Calculated properties

When M-type hexaferrite PbFe12O19 is calculated with HSE06, the formation energy per atom is -1.70 eV/atom. We ran GLLB-SC on B1 barium monosulfide (on the r2SCAN+rVV10 structure) and found that its calculated band gap is 4.50 eV. Experimentally, it has a band gap of 3.81 eV (NaCl type, single crystal, 2 K, indirect, X conduction band to Gamma valence band). We ran revPBE+D3 on HgIn2Te4 (I-42m) and found that its C33 is 41.8 GPa, its C44 is 20.8 GPa and its C66 is 26.2 GPa. When it is measured, the C33 is 44.7 GPa (defect stannite, single crystal, 77 K, ultrasonic), the C44 is 21.4 GPa (defect stannite, single crystal, ultrasonic pulse superposition) and the C66 is 24.1 GPa (defect stannite, single crystal, 77 K or room temperature, ultrasonic pulse superposition). We ran PBEsol on K2PdSe10 (Pbam, no. 55) and found that its formation energy per atom is -0.38 eV/atom. We ran LDA on EuIn2As2 (P63/mmc, no. 194) and found that its V/N is 25.9 Å³ per atom. In experiments on EuIn2As2 (P63/mmc), the volume is 27.42 Å³/atom (90 K, diffraction). When β′-CuZn is calculated with r2SCAN0, the formation energy per atom is -0.14 eV/atom. Experiment gives it a formation enthalpy of -23.45 kJ/mol (β′, 298 K). We ran HSE06 on TiAu2 (I4/mmm, no. 139) and found that its formation energy per atom is -0.46 eV/atom. When Cs2SnP2Se6 (P21/c) is calculated with AM05, the calculated band gap is 1.87 eV. In experiments on Cs2SnP2Se6 (P21/c), the band gap is 2.06 eV (monoclinic).